Calculated properties

| crystal | space group | system | functional | calculated VBM–CBM gap [eV] | experiment |
|---|---|---|---|---|---|
| La$_2$S$_3$ | Pnma, orthorhombic | - | B3LYP | 2.38 | La2S3 (phase not stated): band gap 2.8 eV |
| B1 BaSe | - | based on the r²SCAN-rVV10 crystal structure | G0W0@PBE | 3.42 | band gap 3.6 eV |